{"compound": "Hf₂ZrVSe₈", "space_group": "P3̄m1, no. 164", "method": "DFT (LDA)", "density of states within about 0.4 eV of the Fermi level [states/eV per atom]": 0.355, "spin polarisation near the Fermi level [%]": 44.08, "largest spin moment on one atom [μB]": 1.177}
{"compound": "akimotoite (MgSiO3)", "space_group": "R-3", "system": "at 2.5 GPa", "method": "PBE+D3", "mean electron mass [m_e]": 0.39}
{"compound": "HfTi₂Ta₃N₆", "space_group": "Pmm2, no. 25", "system": "under uniaxial strain of -1.5% in the [001] direction", "method": "PW91", "density of states within about 0.4 eV of the Fermi level [states/eV per atom]": 0.416}
{"compound": "HfTiN", "space_group": "Cmmm, no. 65", "system": "under uniaxial strain of -2.4% in the [010] direction", "method": "DFT (PBEsol)", "longest distance from Ti to its first shell of neighbours [Å]": 2.101, "mean transverse strain [%]": 0.565}
{"compound": "TiTaSi4", "space_group": "C2/m", "system": "-0.5% biaxial strain in the (001) plane", "method": "DFT (PBEsol)", "longest distance from Ti to its first shell of neighbours [Å]": 2.812, "strain normal to the (001) plane [%]": 0.396}
{"compound": "ZnCd₂SSe₂", "space_group": "Imm2, no. 44", "method": "DFT (PBE)", "volume [Å³/atom]": 26.3}
{"compound": "PbRuP2", "space_group": "R3m", "method": "PET-OMat-S (machine-learned potential)", "energy of formation [eV/atom]": 0.05}
{"compound": "Sc2TaNbO8", "space_group": "P2", "system": "-1.5% uniaxial strain along [001]", "method": "DFT (PBE)", "energy relative to the unstrained cell [meV/atom]": 1.732, "uniaxial stress, positive in tension [GPa]": -3.100}
{"compound": "La₃Cr₅TiO₁₄", "space_group": "P321, no. 150", "method": "DFT (r2SCAN)", "net moment [μB/atom]": 0.65}
{"compound": "Pb3NiTa2O9", "space_group": "Cm", "method": "DFT (r2SCAN)", "net moment [μB/atom]": 0.13}
{"compound": "W3MoSi8", "space_group": "C2/m", "method": "DFT (PBEsol)", "shortest distance from W to its first shell of neighbours [Å]": 2.609, "longest distance from W to its first shell of neighbours [Å]": 2.622}
{"compound": "Ag₅CuSn₆", "space_group": "P3̄m1, no. 164", "method": "DFT (LDA)", "density of states within about 0.4 eV of the Fermi level [states/eV per atom]": 0.336}
{"compound": "α-cristobalite germanium dioxide", "space_group": "P4₁2₁2, no. 92", "system": "ε_biax = +1.6% in the (110) plane, all other strains zero", "method": "DFT (PBEsol)", "energy relative to the unstrained cell [meV/atom]": 0.517, "mean in-plane stress, positive in tension [GPa]": 0.727}
{"compound": "ordered Cd₀.₅Zn₀.₅S₀.₅Se₀.₅", "space_group": "Pmm2, no. 25", "system": "ε_biax = +2.25% in the (100) plane", "method": "DFT (r2SCAN)", "lowest optical phonon at the zone centre (negative if imaginary) [cm⁻¹]": 62.88}
{"compound": "MnCoNi₆", "space_group": "C2/m, no. 12", "system": "ε_biax = +1% in the (001) plane", "method": "DFT (PBE)", "longest distance from Co to its first shell of neighbours [Å]": 2.531, "strain normal to the (001) plane [%]": -0.933}
{"compound": "R8 germanium", "system": "ε_biax = -1.5% in the (112̄0) plane", "method": "DFT (PBE)", "density of states within about 0.2 eV of the Fermi level [states/eV per atom]": 0.127}
{"compound": "SiGe", "space_group": "Pm", "method": "PET-OMAD-S (machine-learned potential)", "volume [Å³/atom]": 21.2}
{"compound": "ordered In₁.₅Al₀.₅O₃", "space_group": "R3, no. 146", "system": "under uniaxial strain of -1.6% in the [0001] direction", "method": "DFT (PBE)", "volume [Å³/atom]": 11.8}
{"compound": "L10 FeNi", "space_group": "P4/mmm, no. 123", "method": "DFT (PBE)", "density of states within about 0.2 eV of the Fermi level [states/eV per atom]": 0.638, "mean Fermi velocity [10⁵ m/s]": 4.650, "spin polarisation near the Fermi level [%]": -43.87, "largest spin moment on one atom [μB]": 2.647, "energy relative to the CsCl type structure [meV/atom]": -146.0, "experimental value": "FeNi (alloy, Fm-3m): ordered moment 2.6 μB (for Fe, neutron diffuse scattering)"}
{"compound": "NbMo₃S₈", "space_group": "P6̄m2, no. 187", "method": "PBE+D3(BJ)", "density of states within about 0.4 eV of the Fermi level [states/eV per atom]": 0.189}
{"compound": "FeCo₄Ni₃", "space_group": "P4̄m2, no. 115", "method": "MEAM (force field)", "lowest optical phonon at the zone centre (negative if imaginary) [cm⁻¹]": 148.9}
{"compound": "Mn3Co", "space_group": "P4/mmm", "method": "DFT (PBEsol)", "remark": "doubtful", "energy of formation [eV/atom]": 0.07}
{"compound": "Ti₄Al₂CN", "space_group": "P3̄m1, no. 164", "system": "ε_biax = +1.5% in the (0001) plane", "method": "DFT (PBE)", "density of states within about 0.2 eV of the Fermi level [states/eV per atom]": 0.443, "energy relative to the unstrained cell [meV/atom]": 4.953, "mean in-plane stress, positive in tension [GPa]": 4.202}
{"compound": "LiInIr₄O₈", "space_group": "F4̄3m, no. 216", "method": "TPSS", "theoretical band gap [eV]": 0.00}